At the r2SCAN level, BiSc3Te2 (I4/mmm) shows a plasma energy of 4.3 eV, a root mean square Fermi speed of 0.54 ×10⁶ m/s, a states of both spins at Fermi level of 0.64 per eV per atom, an electron phonon coupling lambda of 0.56, a transport electron phonon coupling of 0.81 and a phonon energy below which half of the transport coupling lies of 11 meV.
According to PBEsol + SOC, tetragonal intermetallic Ag₂Au₃ (I4/mmm) has a plasma energy (a) of 8.1 eV and a plasma energy (c) of 7.2 eV.
At the r2SCAN level, orthorhombic intermetallic CaAuIn₂ (Cmcm) shows a plasma energy of 4.6 eV, a root mean square Fermi speed of 0.82 ×10⁶ m/s, a states of both spins at Fermi level of 0.28 per eV per atom, an electron phonon coupling lambda of 0.28, a transport electron phonon coupling of 0.27 and a phonon energy below which half of the transport coupling lies of 10 meV.
According to r2SCAN, YPdGa2 (Cmcm) has a plasma energy (a) of 4.6 eV, a plasma energy (b) of 4.3 eV and a plasma energy (c) of 4.4 eV.
According to r2SCAN, hexagonal intermetallic Ba₃Ga₂Al₃ (P6₃/mmc) has a plasma energy (a) of 2.8 eV and a plasma energy (c) of 2.5 eV.
At the r2SCAN level, LaRh2B2C (I4/mmm) shows a plasma energy (a) of 4.8 eV and a plasma energy (c) of 3.6 eV.
At the r2SCAN level, trigonal ytterbium zinc antimonide YbZn₂Sb₂ (P3̄m1) shows a plasma energy (a) of 1.9 eV and a plasma energy (c) of 1.1 eV.
At the r2SCAN level, tetragonal strontium copper oxide Sr₂CuO₄ (I4/mmm) shows a plasma energy (a) of 4.1 eV and a plasma energy (c) of 0.61 eV.
According to r2SCAN, BaTl2 (P63/mmc) has a plasma energy of 1.8 eV, a root mean square Fermi speed of 0.64 ×10⁶ m/s, a coupling weighted logarithmic mean phonon energy of 6.9 meV, a coupling weighted root mean square phonon energy of 8.1 meV, a lambda times mean square phonon energy of 6.8 meV² and a phonon energy below which half of lambda lies of 8.0 meV.
At the r2SCAN level, C15 LaIr₂ shows a plasma energy of 2.5 eV, a root mean square Fermi speed of 0.40 ×10⁶ m/s, a states of both spins at Fermi level of 0.28 per eV per atom, an electron phonon coupling lambda of 0.27, a transport electron phonon coupling of 0.31 and a phonon energy below which half of the transport coupling lies of 9.7 meV.
According to PBEsol + SOC, tetragonal intermetallic BaMg₂Au₂ (I4/mmm) has a plasma energy (a) of 4.5 eV and a plasma energy (c) of 4.2 eV.
According to r2SCAN, Pt5PbSi (P4/mmm) has a plasma energy of 2.9 eV, a root mean square Fermi speed of 0.57 ×10⁶ m/s, a states of both spins at Fermi level of 0.16 per eV per atom, an electron phonon coupling lambda of 0.17, a transport electron phonon coupling of 0.16 and a phonon energy below which half of the transport coupling lies of 9.0 meV.
At the r2SCAN level, tetragonal niobium cobalt silicide Nb₄Co₄Si₇ (I4/mmm) shows a plasma energy (a) of 2.2 eV and a plasma energy (c) of 2.8 eV.
At the r2SCAN level, Y3Sc2Cu3 (Immm) shows a plasma energy of 3.4 eV, a root mean square Fermi speed of 0.34 ×10⁶ m/s, a coupling weighted logarithmic mean phonon energy of 13 meV, a coupling weighted root mean square phonon energy of 16 meV, a lambda times mean square phonon energy of 140 meV² and a phonon energy below which half of lambda lies of 14 meV.
At the r2SCAN level, ScPdZn (Cmcm) shows a plasma energy (a) of 5.7 eV, a plasma energy (b) of 4.4 eV and a plasma energy (c) of 4.4 eV.
At the r2SCAN level, rhombohedral calcium nickel palladium boride Ca₃Ni₆PdB₂ (R3̄m) shows a plasma energy (a) of 2.1 eV and a plasma energy (c) of 3.3 eV.
At the PBEsol + SOC level, tetragonal calcium platinum phosphide Ca₂Pt₄P₃ (I4̄m2) shows a plasma energy of 2.7 eV, a root mean square Fermi speed of 0.27 ×10⁶ m/s, a coupling weighted logarithmic mean phonon energy of 3.1 meV, a coupling weighted root mean square phonon energy of 7.8 meV, a lambda times mean square phonon energy of 260 meV² and a phonon energy below which half of lambda lies of 2.6 meV.
At the PBEsol + SOC level, L10 AgAu shows a plasma energy of 8.0 eV, a root mean square Fermi speed of 1.23 ×10⁶ m/s, a states of both spins at Fermi level of 0.28 per eV per atom, an electron phonon coupling lambda of 0.16, a transport electron phonon coupling of 0.15 and a phonon energy below which half of the transport coupling lies of 11 meV. In experiments on Au0.5Ag0.5 (alloy, Fm-3m), the plasma energy is 9.02 eV (film, Drude term of a Drude plus two-critical-point model).
According to r2SCAN, RhAs (Pnma) has a plasma energy of 3.2 eV, a root mean square Fermi speed of 0.38 ×10⁶ m/s, a states of both spins at Fermi level of 0.42 per eV per atom, an electron phonon coupling lambda of 0.44, a transport electron phonon coupling of 0.48 and a phonon energy below which half of the transport coupling lies of 15 meV.
At the r2SCAN level, orthorhombic samarium nickel silicide SmNiSi₂ (Cmcm) shows a plasma energy of 4.7 eV, a root mean square Fermi speed of 0.61 ×10⁶ m/s, a states of both spins at Fermi level of 0.38 per eV per atom, an electron phonon coupling lambda of 0.39, a transport electron phonon coupling of 0.39 and a phonon energy below which half of the transport coupling lies of 20 meV.
At the r2SCAN level, rhombohedral intermetallic Sr₂Pd₃Ag (R3̄m) shows a plasma energy of 4.0 eV, a root mean square Fermi speed of 0.58 ×10⁶ m/s, a coupling weighted logarithmic mean phonon energy of 11 meV, a coupling weighted root mean square phonon energy of 12 meV, a lambda times mean square phonon energy of 24 meV² and a phonon energy below which half of lambda lies of 11 meV.
According to r2SCAN, tetragonal intermetallic NiCu₃ (I4/mmm) has a plasma energy (a) of 6.0 eV and a plasma energy (c) of 6.5 eV.
At the PBEsol + SOC level, orthorhombic intermetallic Ca₂PdPt₂ (Immm) shows a plasma energy of 3.3 eV, a root mean square Fermi speed of 0.50 ×10⁶ m/s, a coupling weighted logarithmic mean phonon energy of 12 meV, a coupling weighted root mean square phonon energy of 15 meV, a lambda times mean square phonon energy of 42 meV² and a phonon energy below which half of lambda lies of 11 meV.
At the PBEsol + SOC level, tetragonal intermetallic Ag₃Sn (I4/mmm) shows a plasma energy (a) of 7.2 eV and a plasma energy (c) of 6.1 eV.
According to r2SCAN, orthorhombic Sc₅As₄Se (Immm) has a plasma energy of 3.3 eV, a root mean square Fermi speed of 0.65 ×10⁶ m/s, a states of both spins at Fermi level of 0.21 per eV per atom, an electron phonon coupling lambda of 0.15, a transport electron phonon coupling of 0.18 and a phonon energy below which half of the transport coupling lies of 28 meV.
At the r2SCAN level, LaMg3 (Fm-3m) shows a plasma energy of 4.1 eV, a root mean square Fermi speed of 0.61 ×10⁶ m/s, a coupling weighted logarithmic mean phonon energy of 14 meV, a coupling weighted root mean square phonon energy of 18 meV, a lambda times mean square phonon energy of 90 meV² and a phonon energy below which half of lambda lies of 10 meV.
At the PBEsol + SOC level, Zr6CuBi2 (P-62m) shows a plasma energy (a) of 1.8 eV and a plasma energy (c) of 4.0 eV.
According to r2SCAN, Sr2Pd3CuGe4 (P-4m2) has a plasma energy of 4.9 eV, a root mean square Fermi speed of 0.60 ×10⁶ m/s, a coupling weighted logarithmic mean phonon energy of 9.6 meV, a coupling weighted root mean square phonon energy of 13 meV, a lambda times mean square phonon energy of 120 meV² and a phonon energy below which half of lambda lies of 8.7 meV.
According to r2SCAN, hexagonal intermetallic Zn₁₅Ga (P6̄m2) has a plasma energy of 8.0 eV, a root mean square Fermi speed of 1.34 ×10⁶ m/s, a states of both spins at Fermi level of 0.20 per eV per atom, an electron phonon coupling lambda of 0.65, a transport electron phonon coupling of 0.70 and a phonon energy below which half of the transport coupling lies of 6.7 meV.
At the PBEsol + SOC level, rhombohedral intermetallic PdAu₂Zn₂ (R3̄m) shows a plasma energy of 6.6 eV, a root mean square Fermi speed of 1.10 ×10⁶ m/s, a coupling weighted logarithmic mean phonon energy of 7.1 meV, a coupling weighted root mean square phonon energy of 11 meV, a lambda times mean square phonon energy of 35 meV² and a phonon energy below which half of lambda lies of 7.0 meV.
At the r2SCAN level, hexagonal molybdenum nickel phosphide MoNiP (P6̄2m) shows a plasma energy (a) of 2.7 eV and a plasma energy (c) of 2.7 eV.
According to r2SCAN, orthorhombic sodium barium oxide NaBa₂O (Cmme) has a plasma energy of 2.4 eV, a root mean square Fermi speed of 0.46 ×10⁶ m/s, a states of both spins at Fermi level of 0.48 per eV per atom, an electron phonon coupling lambda of 0.14, a transport electron phonon coupling of 0.13 and a phonon energy below which half of the transport coupling lies of 9.9 meV.